Computed values

compound & space group & system & method & remark & formation energy per atom [eV atom⁻¹] & experiment \\
\hline
Ga$_{3}$In$_{3}$Te$_{5}$Se & Pm & - & SevenNet-l3i5 (machine-learned potential) & - & -0.3 & - \\
Nb2MoCo9 & R3m & - & DFT (PBE) & doubtful: it includes the strain energy of another functional's geometry & -0.1 & - \\
CaLaCu4Ge4 & C2/m & - & DFT (PBE) & - & -0.5 & - \\
SnGeSi4N8 & Pm & - & PET-OMat-S (machine-learned potential) & - & -0.6 & - \\
ordered Mg$_{0.5}$Zn$_{0.5}$Al$_{2}$O$_{4}$ & F-43m & - & PBE+D3(BJ) & doubtful: it includes the strain energy of another functional's geometry & -2.8 & - \\
Ca$_{2}$RbCs$_{4}$As$_{3}$ & I4/mmm & - & PET-MAD-S 1.6+D3(BJ) (machine-learned potential) & - & -0.7 & - \\
ordered Sn$_{0.2}$Ge$_{0.8}$S$_{0.2}$Te$_{0.8}$ & R3m & - & DFT (PBEsol) & - & -0.2 & - \\
ordered TaAs$_{1.5}$P$_{0.5}$ & C2/m & - & r2SCAN meta-GGA & doubtful: it includes the strain energy of another functional's geometry & -0.6 & - \\
Al$_{5}$Cu$_{2}$Ag$_{2}$Ni & Cm & - & DFT (PBEsol) & - & -0.2 & - \\
ordered Al$_{0.2}$In$_{0.2}$Sc$_{0.6}$N & Imm2 & - & optB88-vdW & doubtful: it includes the strain energy of another functional's geometry & -1.5 & - \\
β-gallium(II) selenide & P6$_{3}$/mmc & isolated sheet, thickness 1 layer & DFT-LDA & - & -0.5 & - \\
L10 CuAu & P4/mmm & - & PET-OMAD-S (machine-learned potential) & - & -0.1 & formation enthalpy = -18 kJ/mol (at 320 K, by liquid tin solution calorimetry) \\
MoTaTe$_{4}$ & - & isolated sheet & DFT (PBEsol) & - & -0.3 & - \\
SiS$_{2}$ (silicon(IV) sulfide) & - & isolated sheet & PET-OMAD-S (machine-learned potential) & - & -0.7 & - \\
C40 NbSi2 & P6222 & - & r2SCAN+rVV10 & doubtful: it includes the strain energy of another functional's geometry & -0.6 & formation enthalpy = -32.1 kcal/mol (298 K) \\
GeSi$_{3}$C$_{3}$Sn & Pm & - & r2SCAN meta-GGA & - & 0.2 & - \\
ordered Ga$_{0.6}$Al$_{0.4}$As$_{0.8}$Sb$_{0.2}$ & R3m & - & DFT (PBEsol) & - & -0.3 & - \\
Sn2GeSi9 & P31m & - & DFT (PBEsol) & - & 0.1 & - \\
VF3 & R-3c & - & r2SCAN meta-GGA & - & -3.3 & formation enthalpy = -1297 kJ/mol, or -3.3606 eV/atom (298.15 K) \\
WNbSe$_{4}$ & Cm & - & PET-OMat-S (machine-learned potential) & doubtful: it includes the strain energy of another functional's geometry & -0.7 & - \\
ordered Hf$_{0.25}$Zr$_{0.25}$Ti$_{0.5}$Ge$_{0.5}$Si$_{1.5}$ & C2 & - & DFT (PBE) & doubtful: it includes the strain energy of another functional's geometry & -0.5 & - \\
HfSSe & P3m1 & sheet, 1 layer & DFT-LDA & - & -1.5 & - \\
SnSiO4 & P21 & - & DFT (PBE) & doubtful: it includes the strain energy of another functional's geometry & -2.0 & - \\
ordered W$_{0.5}$Mo$_{0.5}$SSe & P-6m2 & - & rev-vdW-DF2 & - & -0.8 & - \\
ordered Cs$_{0.25}$K$_{0.75}$NaSe & P-43m & - & r2SCAN meta-GGA & - & -1.2 & - \\
PtCoSi$_{2}$ & Pmc2$_{1}$ & - & PET-OMat-S (machine-learned potential) & - & -0.6 & - \\
MgO & Fm-3m & - & DFT (PBE) & - & -2.7 & formation enthalpy = -603 kJ/mol (from combustion enthalpy of the element) \\
ordered Ba$_{0.5}$Sr$_{0.5}$Al$_{4}$ & C2/m & - & DFT (PBE) & - & -0.2 & - \\
ilmenite-type magnesium metastannate & - & - & BLYP+D3(BJ) & doubtful: it includes the strain energy of another functional's geometry & -2.3 & - \\
ScAuSi & P-62m & - & vdW-DF2 & - & -0.5 & - \\
GaIn$_{2}$Sb$_{2}$As & Cm & - & MACE-MPA-0+D3(BJ) (machine-learned potential) & - & -0.1 & - \\
ordered In$_{0.5}$Ga$_{0.5}$P & P3m1 & - & revPBE & doubtful: it includes the strain energy of another functional's geometry & -0.3 & - \\